* Sr2YbRuO6 in P21/c: r2SCAN largest atomic moment 1.57 μB, magnetisation 0.00 T, lead of parallel spins over the best other order -29 meV per magnetic atom [expt.: ordered moment = 2.1 μB (monoclinic ordered double perovskite, for Ru, 2 K, neutron powder diffraction)]
* Cu2Mg5V2O12 in C2/m: HSE06 net magnetic moment 0.00 μB per atom